Calculated properties

Y3NiAlS7 in P63, hexagonal, ferromagnetically ordered
functional: HSE06
calculated bandgap: 2.53 eV

Mg2Zn3O5 in Imm2, orthorhombic, -1.5% [100] uniaxial strain
functional: PBEsol
V/N: 11.8 Å3/atom

CaGe2O5 in P-1, triclinic
functional: PBE
effective mass of electrons: 0.34 m₀

SnSi3O8 in P-4, tetragonal
functional: mBJ
effective mass of electrons: 1.37 m₀

Ba2VRuO6 in P4/mmm, tetragonal, shear strain of +2.4% between the [100] and [001] directions
functional: PBE
electronic density of states near the Fermi level (within about 0.2 eV): 0.340 states/eV per atom
maximum local spin moment: 0.750 Bohr magnetons
strain energy per atom: 2.320 meV atom⁻¹
τ_shear: 2.418 GPa

gallium telluride, sheet
functional: MS2
effective mass of electrons: 0.27 m₀

Sr4PtO6 in R-3c, rhombohedral, -2% [1-100] uniaxial strain
functional: PBEsol
remark: doubtful
directionally averaged hole effective mass (harmonic mean): 1.462 m₀

In3PAs2 in I-4m2, tetragonal
functional: PBE
Voigt–Reuss–Hill shear modulus: 26.76 GPa
E_Hill: 68.48 GPa
elastic tensor component C11: 93.12 GPa
elastic tensor component C12: 22.61 GPa
elastic tensor component C13: 39.85 GPa
elastic tensor component C33: 74.72 GPa

Zn3SSe2 in I-4m2, tetragonal
functional: PBEsol
B_0: 69 GPa

La2MoN2O2 in P-6m2, hexagonal
functional: LDA
electronic density of states near the Fermi level (within about 0.2 eV): 0.468 states/eV per atom
spin polarization P close to the Fermi level: -2.01 %
maximum local spin moment: 0.365 Bohr magnetons

rock-salt scandium nitride
functional: PBEsol
B_0: 214 GPa
measured: bulk modulus = 221 GPa (powder, synchrotron XRD in a diamond anvil cell to 53.9 GPa)

YInAlN3 in P3m1, trigonal
functional: PBE
V/N: 12.1 Å3/atom

FeCo9 in Amm2, orthorhombic, -1% [010] uniaxial strain
functional: PET-OMat-S (machine-learned potential)
strain energy per atom: 0.832 meV atom⁻¹
uniaxial normal stress (compression negative): -2.556 GPa

CaCH2O3Cl in C2/m, monoclinic, -1.5% biaxial strain parallel to (001)
functional: HSE06@PBE
calculated lowest direct bandgap: 5.227 eV

Mn2CoF9 in P-3m1, trigonal
functional: PBE+U
formation energy per atom: -2.53 eV per atom

nickel phosphorus trisulfide in C2/m, monoclinic, +0.5% [100] uniaxial strain
functional: PBE+D3(BJ)
maximum local spin moment: 1.081 Bohr magnetons
strain energy per atom: 0.164 meV atom⁻¹
uniaxial normal stress (compression negative): 0.688 GPa
measured: unstrained NiPS3 (monoclinic layered honeycomb, C2/m): ordered moment = 1.05 μB (for Ni, quoted from earlier experiment)

fluorite cadmium fluoride in Fm-3m, cubic, -2.4% biaxial strain parallel to (001)
functional: PBE
strain energy per atom: 9.219 meV atom⁻¹
direction-averaged in-plane stress σ_ip (positive for tension): -4.368 GPa

GeTiO4 in F-43m, cubic, -3% biaxial strain parallel to (001)
functional: PBE
remark: without LO-TO splitting
ω_max(Γ): 1015 cm-1

MgZn5O6 in Cm, monoclinic, -2.4% biaxial strain parallel to (001)
functional: PBE
effective mass of electrons: 0.19 m₀

brizziite (sodium antimonate), +1% biaxial strain parallel to (0001)
functional: PBEsol
lowest q = 0 optical phonon frequency ν_opt (minus sign if imaginary): 149.7 cm-1
⟨ε_∞⟩: 3.351
zero-frequency electronic refractive index (directional average): 1.831
linear birefringence (e-ray index minus o-ray index): -0.239
measured: unstrained NaSbO3 (R-3): refractive index = 1.75 (powder, commercial grade, about 95% pure), size of the birefringence = 0.21 (at 589 nm, optically negative, rotary compensator)

Fe2PBr in R-3m
functional: PBE
mean Fermi velocity ⟨v_F⟩: 1.297 10⁵ m/s
maximum local spin moment: 1.181 Bohr magnetons

face-centered cubic nickel, under 4.5 GPa
functional: WC
V/N: 10.3 Å3/atom
measured: Ni (Fm-3m) at ambient pressure: volume = 10.94 Å³/atom (diffraction)

LaGa3 in Pm-3m, cubic
functional: r2SCAN
B_0: 62 GPa

cubic strontium hafnate in Pm-3m, cubic
functional: PBE
Poisson's ratio (Hill): 0.246
longitudinal sound velocity v_l (polycrystalline): 6.348 km s⁻¹
isotropic aggregate V_S: 3.684 km s⁻¹
Θ_D (elastic): 502.9 K
measured: SrHfO3 (orthorhombic perovskite, Pnma): longitudinal speed of sound = 6118 m/s (ceramic, 298 K, 91% dense, ultrasonic pulse-echo), transverse speed of sound = 3531 m/s (ceramic, 298 K, 91% dense, ultrasonic pulse-echo), Debye temperature = 490 K (ceramic, from elastic constants, 91% dense, ultrasonic pulse-echo)

Y2Se2HI in Pmm2
functional: HSE06@PBE
calculated bandgap: 1.12 eV

smithsonite (ZnCO3) in R-3c, -0.8% biaxial strain in the (0001) plane
functional: PBEsol
directionally averaged hole effective mass (harmonic mean): 1.622 m₀
strain energy per atom: 1.096 meV atom⁻¹
direction-averaged in-plane stress σ_ip (positive for tension): -2.357 GPa

SnSi4C5 in P3m1
functional: GFN1-xTB (tight binding)
B_0: 199 GPa

zirconium disulfide, sheet, in the unit cell of TiS2
functional: HSE06
calculated lowest direct bandgap: 1.914 eV

Sn4SeS3 in Pm-3m, cubic, in the unit cell of Pb4SeS3
functional: PBEsol
average distance from each atom to its closest neighbor: 2.975 Å
Sn-site bond length averaged over the 6 nearest neighbours: 2.975 Å

Hf3Ta2Se8Te2 in P3m1, trigonal, under 2 GPa
functional: PBE+D3(BJ)
electronic density of states near the Fermi level (within about 0.4 eV): 0.389 states/eV per atom

chromia in R-3c, rhombohedral, +0.5% biaxial strain parallel to (11-20)
functional: PBEsol
calculated lowest direct bandgap: 1.420 eV
measured: Cr2O3 (corundum, R-3c): smallest direct gap = 3.2 eV (film, 300 K, UV-Vis-IR absorption)

Cd2ZnS2Se in Imm2, +1% uniaxial strain along [100]
functional: Stillinger-Weber (force field)
V/N: 24.2 Å3/atom